Calculated properties

Within PET-MAD-S 1.6 (machine-learned potential), rhombohedral TaNb$_{3}$WC$_{5}$ (R3m) is found to have an enthalpy of formation of -0.53 eV per atom.
Within PBEsol, monoclinic Ge$_{9}$C (Cm) (+3% biaxial strain in the (010) plane) is found to have an a-axis length of 13.15 Å, a cell length b of 3.811 Å, a cell parameter along the c axis of 9.756 Å, a calculated density of 5.189 g/cm³, a mean nearest-neighbour (NN) spacing of 2.308 Å and a shortest C–X distance (X in the first shell) of 2.049 Å.
Within PBEsol, vacancy-ordered double perovskite cesium tellurium chloride (-1.5% uniaxial strain along [110]) is found to have a calculated minimum direct band gap of 2.750 eV.
PbSrHf2O6 (Amm2) was studied in LDA (remark: without LO-TO splitting), where its highest phonon wavenumber at q = 0 (without LO–TO splitting) equals 800 1/cm.
Within PBEsol, tetragonal RbMgBi (P4/nmm) is found to have a V/N of 35.1 Å3/atom.
orthorhombic NiNbSi$_{2}$ (Pmmm) was studied in PBE, where its density of states within about 0.2 eV of the Fermi energy equals 0.503 states/eV per atom and its average electron speed at the Fermi level equals 4.207 10⁵ m/s.
orthorhombic germane (Cmcm) was studied in LDA, where its enthalpy of formation equals 0.18 eV per atom.
hexagonal TiSiC$_{2}$ (P6$_{3}$mc) was studied in PET-OMAD-S (machine-learned potential), where its bulk elastic modulus equals 179 GPa.
Within GFN1-xTB (tight binding), tetragonal CoNi$_{4}$Si$_{10}$ (I4/mmm) (+1% biaxial strain in the (001) plane) is found to have a V/N of 14.7 Å3/atom.
orthorhombic TaNbC$_{2}$ (Imm2) was studied in PBE, where its enthalpy of formation equals -0.22 eV per atom.
orthorhombic ZrTa$_{3}$Si$_{4}$ (Pmm2) was studied in rVV10, where its calculated bandgap equals 0.00 eV.
tetragonal MgLa$_{2}$O$_{4}$ (I4/mmm) (+2.25% shear strain between [110] and [001]) was studied in PBEsol, where its electron effective mass m* equals 0.55 m₀.
monoclinic InGaScAlO$_{6}$ (Cm) (-0.75% biaxial strain in the (001) plane) was studied in PBEsol, where its electron effective mass m* equals 0.33 m₀.
Within MACE-MPA-0 (machine-learned potential), trigonal Ge$_{3}$Sn (P3m1) is found to have a V/N of 26.2 Å3/atom.
Within r2SCAN+SOC, tetragonal Th$_{3}$Ge$_{2}$ (P4/mbm) is found to have an enthalpy of formation of -0.76 eV per atom.
Within TPSS, orthorhombic CsCuO$_{2}$ (Cmcm) (-1.5% biaxial strain in the (001) plane) is found to have a calculated bandgap of 1.07 eV.
orthorhombic hafnium germanate (Cmmm) was studied in PBE, where its a-axis length equals 6.564 Å, its cell length b equals 6.700 Å, its cell parameter along the c axis equals 3.074 Å, its calculated density equals 7.743 g/cm³, its mean nearest-neighbour (NN) spacing equals 1.959 Å and its shortest Ge–X distance (X in the first shell) equals 1.916 Å.
Within LDA, rhombohedral SnGeSeTe (R3m) (+3% uniaxial strain along [0001]) (remark: without LO-TO splitting) is found to have a highest phonon wavenumber at q = 0 (without LO–TO splitting) of 179 1/cm.
Within PBEsol, tetragonal Hg$_{3}$Zn (I4/mmm) is found to have a V/N of 21.0 Å3/atom.
Within PBEsol, orthorhombic Hf$_{3}$Nb$_{2}$WN$_{6}$ (Cmmm) (at 20 GPa) is found to have a density of states within about 0.4 eV of the Fermi energy of 0.401 states/eV per atom.
rhombohedral CdHgSTe (R3m) (+2.25% shear strain between [1-100] and [0001]) was studied in PBEsol, where its mean nearest-neighbour (NN) spacing equals 2.600 Å, its shortest Te–X distance (X in the first shell) equals 2.763 Å and its distance from Te to its farthest first-shell neighbor equals 2.816 Å.
Mn5Ga3Al2 (C2/m) (spins alternating (010) planes) was studied in r2SCAN, where its net magnetic moment μ equals 0.00 μ_B/atom.
orthorhombic TiPdAlAs (Pmn2$_{1}$) (+0.8% uniaxial strain along [010]) was studied in PBE, where its density of states within about 0.2 eV of the Fermi energy equals 0.638 states/eV per atom, its E$_{strained}$ − E$_{unstrained}$ equals 0.326 meV per atom and its uniaxial stress σ (positive in tension) equals 0.829 GPa.
As measured, SiO2 (phase not stated) has a band gap of 9.0 eV (300 K). alpha-cristobalite silica was studied in PBEsol, where its calculated bandgap equals 5.52 eV.
Within r2SCAN, a two-dimensional (2D) nanosheet of ZnGeBr$_{6}$ (on the lattice of CdGeBr6) is found to have an ionisation energy of 7.44 eV.
Within PBE+D3(BJ), CuBiAsCl (R3m) (at 4 GPa) is found to have a V/N of 24.3 Å3/atom.
Within PBE, MgZn2O3 (P3m1) (P3m1 order with 33% unlike pairs) is found to have a V/N of 12.3 Å3/atom.
Experimentally, unstrained ZrO2 (P21/c) has a volume of 11.74 Å³/atom (diffraction). Within rigid-ion Morse (force field), anatase-type zirconium dioxide (+0.5% uniaxial strain along [001]) is found to have a V/N of 14.3 Å3/atom.
MgZnO2 (P-3m1) (+1.2% uniaxial strain along [11-20]) was studied in r2SCAN, where its hole effective mass (harmonic mean over directions) equals 1.328 m₀, its E$_{strained}$ − E$_{unstrained}$ equals 1.100 meV per atom and its uniaxial stress σ (positive in tension) equals 3.056 GPa.
tetragonal CaAl$_{2}$ (I4/mmm) (on the lattice of CaCd2) was studied in AM05 (remark: doubtful), where its density of states within about 0.2 eV of the Fermi energy equals 0.443 states/eV per atom.
cubic YAu (Pm$\bar{3}$m) (on the lattice of YCu) was studied in PBEsol, where its mean nearest-neighbour (NN) spacing equals 2.959 Å and its average Au-site bond length (8 nearest neighbors) equals 2.959 Å.
orthorhombic TiVO$_{4}$ (Pmn2$_{1}$) (+4.5% shear strain between [001] and [100]) was studied in PBEsol, where its maximum local spin moment equals 0.627 Bohr magnetons, its E$_{strained}$ − E$_{unstrained}$ equals 5.001 meV per atom and its tangential stress equals 2.212 GPa.